Simulation summary

wolframite indium orthotantalate (P2/c) by r²SCAN → frequency-pressure slope of the highest phonon mode 4.8 cm-1/GPa, mode gamma of the highest-energy phonon 1.11, min. Grüneisen γ (modes ≥ 50 cm-1) -1.62, bulk modulus 190 GPa; vs measured: bulk modulus = 179 GPa (powder, X-ray diffraction under pressure)
Sr3CoInO6 (R-3c) by r²SCAN+U → root-mean-square displacement of oxygen along the c axis at 298 K 0.072 Å, u_rms,⊥c(O, 298 K) 0.078 Å
HfBe5 (P6/mmm) by r²SCAN+SOC (remark: The undoped crystal's own electrons and holes change the coefficient by 10 μV/K or more up to 10²¹ per cm³ at 300 K, up to 10²¹ at 600 K and up to 10²¹ at 900 K, and the second set's often at heavier doping and lower temperature too. Those values hang on the overlap, and on giving electrons and holes the same relaxation time. HSE06 gives these bands no gap) → intrinsic thermopower at 300 K with a scattering rate proportional to the density of states -14 μV/K, intrinsic thermopower at 600 K with a scattering rate proportional to the density of states -11 μV/K, intrinsic thermopower at 900 K with a scattering rate proportional to the density of states -10 μV/K
CaBi2HfO6 (R3) by r²SCAN → phonon cutoff frequency 660 1/cm, zone-center wavenumber νLO of the highest longitudinal mode 660 1/cm, centroid of the phonon DOS 283 1/cm, Debye temperature θD from the average phonon frequency 543 K, max. phononic bandgap width 45 1/cm, E_ZPE 52.7 meV/atom
In3AlP4 (P-43m), electrons by r²SCAN+SOC → Seebeck coefficient S at T = 900 K and doping concentration 1e+18 cm⁻³ -441 μV/K, Seebeck coefficient S at T = 900 K and doping concentration 1e+19 cm⁻³ -261 μV/K, Seebeck coefficient S at T = 900 K and doping concentration 1e+20 cm⁻³ -182 μV/K
NbSbO4 (Pna21) by r²SCAN → refractive index na (E ∥ a) 2.380, n (E ∥ b) 2.350, refractive index for polarisation parallel to the c-axis 2.387; vs measured: refractive index = 2.44 (stibiocolumbite, at 589 nm, middle principal value), refractive index = 2.46 (stibiocolumbite, at 589 nm, greatest principal value)
CaGa3Al (I4mm), Ga(2p3/2) photoemission peak by HSE → Fermi-level-referenced binding energy (BE) 1113.70 eV
MgGa2SnAs4 (I-42m), electrons by HSE06+SOC → maximum S²σ/τ at 300 K for abs(S) ≥ 100 μV/K 1.1 ×10¹⁰ W/(m K² s), maximum S²σ/τ at 600 K for abs(S) ≥ 100 μV/K 8.4 ×10¹⁰ W/(m K² s)
cubic double perovskite Sr2ZnMoO6 by r²SCAN → E_f -2.58 eV atom⁻¹
Ba(SCN)2 (barium thiocyanate) (C2/c), hole-type charge carriers by HSE06+SOC (remark: The holes are so heavy that they may hop rather than move in bands, which the calculation assumes) → Seebeck coefficient S at T = 300 K and doping concentration 1e+18 cm⁻³ 733 μV/K, Seebeck coefficient S at T = 300 K and doping concentration 1e+19 cm⁻³ 535 μV/K, Seebeck coefficient S at T = 300 K and doping concentration 1e+20 cm⁻³ 338 μV/K, Seebeck coefficient S at T = 300 K and doping concentration 1e+21 cm⁻³ 152 μV/K
Ta4Ir5Sb5 (I-4) by r²SCAN+SOC (remark: The undoped crystal's own electrons and holes change the coefficient by 10 μV/K or more up to 10¹⁸ per cm³ at 900 K, and the second set's often at heavier doping and lower temperature too. Those values hang on the gap, and on giving electrons and holes the same relaxation time. HSE06 gives these bands a gap of 1.53 eV) → undoped electrical conductivity over relaxation time along the a axis at 600 K 0.00019 ×10¹⁸ per Ω m s, undoped electrical conductivity over relaxation time along the a axis at 900 K 0.011 ×10¹⁸ per Ω m s, ratio of c-axis electrical conductivity to relaxation time at 600 K without doping 0.00037 ×10¹⁸ per Ω m s, ratio of c-axis electrical conductivity to relaxation time at 900 K without doping 0.023 ×10¹⁸ per Ω m s
SrAsO3 (P1) by r²SCAN (remark: signs depend on the cell's orientation) → 43 component of the linear electro-optic tensor r 0.54 pm/V, 33 component of the linear electro-optic tensor r 0.53 pm/V, 22 component of the linear electro-optic tensor r 0.51 pm/V, 23 component of the linear electro-optic tensor r -0.34 pm/V, 51 component of the linear electro-optic tensor r -0.26 pm/V, 31 component of the linear electro-optic tensor r 0.26 pm/V
BaZr2F10 (C2/c), electron transport by r²SCAN+SOC → maximum PF/τ at 300 K 7.3 ×10¹⁰ W/(m K² s), maximum PF/τ at 600 K 12 ×10¹⁰ W/(m K² s), maximum PF/τ at 900 K 13 ×10¹⁰ W/(m K² s)
Tb2OS2 (P2_1/c), calculated at 300 K by r²SCAN → frequency ω at which the normalized cumulative κL reaches 50% 44 1/cm, frequency ω at which the normalized cumulative κL reaches 90% 131 1/cm
Zn2P2S7 (C2) by r²SCAN (remark: signs depend on the cell's orientation) → piezoelectric coefficient d14 3.5 pC/N, piezoelectric coefficient d16 -5.7 pC/N, piezoelectric coefficient d21 0.0 pC/N, piezoelectric coefficient d22 1.2 pC/N, piezoelectric coefficient d23 1.2 pC/N, piezoelectric coefficient d25 -1.9 pC/N
Ni2FeSe4 (C2/m) by r²SCAN (remark: without LO-TO splitting) → ω_max(Γ) 229 1/cm